Computed values

Sn$_{3}$CuPd$_{12}$ [No. 123]
functional: r2SCAN
ω$_{p}$: 2.85 eV
root-mean-square Fermi velocity: 2.47 ×10⁵ m/s
ρλ: 17.8 ×10⁻¹⁶ Ω m²
lowest plasma frequency ω$_{p}$: 2.56 eV
maximum plasma frequency: 2.99 eV
best-axis ρλ: 16.7 ×10⁻¹⁶ Ω m²

Fe$_{2}$LuSi$_{2}$ [No. 139]
functional: r2SCAN
reflectance at a wavelength of 450 nm: 39 %
reflectance at a wavelength of 550 nm: 47 %
reflectance at a wavelength of 633 nm: 48 %
reflectance at a wavelength of 650 nm: 49 %

V2Ru5P [Pbam]
functional: r2SCAN
ω$_{p}$: 2.54 eV
root-mean-square Fermi velocity: 3.13 ×10⁵ m/s
ρλ: 24.8 ×10⁻¹⁶ Ω m²
lowest plasma frequency ω$_{p}$: 2.29 eV
maximum plasma frequency: 2.92 eV
best-axis ρλ: 19.7 ×10⁻¹⁶ Ω m²

PdCaBa$_{2}$O$_{6}$ [No. 225]
functional: r2SCAN
ħω_p (intraband, unscreened): 1.35 eV
energy of the lowest-lying plasmon: 1.37 eV
width of the transparent region above the plasmon frequency: 0.00 eV
solar absorptance α$_{s}$ (opaque): 77 %
visible light transmission (VLT) through a 10 nm film: 95 %
avg. Im ε$_{inter}$ for λ from 800 to 2500 nm: 5.3

Al$_{7}$PtSr$_{2}$ [No. 115]
functional: r2SCAN
ρλ figure of merit along the worst transport axis: 40.0 ×10⁻¹⁶ Ω m²

Ca3Au2 [R-3]
functional: r2SCAN
ω$_{p}$: 2.84 eV
root-mean-square Fermi velocity: 3.96 ×10⁵ m/s
ρλ: 25.9 ×10⁻¹⁶ Ω m²
lowest plasma frequency ω$_{p}$: 2.66 eV
maximum plasma frequency: 3.16 eV
best-axis ρλ: 22.2 ×10⁻¹⁶ Ω m²

β-TiLi$_{3}$F$_{6}$
functional: r2SCAN+U shifted to the HSE06 gap
lowest photon energy with direct absorption coefficient α$_{dir}$ ≥ 1 μm⁻¹: 7.89 eV
calculated optical absorption onset relative to E$_{g}$: 4.44 eV
lowest photon energy with direct absorption coefficient α$_{dir}$ ≥ 10 μm⁻¹: 8.11 eV
absorption coefficient at 589 nm from direct transitions: 0.00 per μm
ideal PCE at 0.5 μm absorber thickness (direct transitions only): 0.2 %

Fr3MoF6 [Fm-3m]
functional: HSE06
calculated E$_{gap}$: 3.1 eV

Ta$_{2}$Ca$_{2}$O$_{7}$ [No. 4]
functional: r2SCAN
energy above the ground-state hull: 0.0 meV per atom
atomisation energy per atom: 6.96 eV atom⁻¹
crystal density: 6.55 g/cm³
formation energy per atom including spin-orbit coupling: -3.325 eV atom⁻¹

GaTeBr [No. 36]
functional: r2SCAN+rVV10
heat of formation: -0.7 eV atom⁻¹

Ba3LuCrS6 [R-3c]
functional: r2SCAN+rVV10
atomic volume: 25 Å3/atom

HfSrO$_{3}$ [No. 74]
functional: HSE06
calculated minimum direct energy gap: 5.72 eV
calculated band gap including spin-orbit coupling: 5.62 eV
calculated lowest direct bandgap including spin-orbit interaction: 5.64 eV
lab value: HfSrO3 (Pnma): band gap 6.1 eV (film, spectroscopic ellipsometry); HfSrO3 (cubic perovskite, Pm-3m): band gap 6.1 eV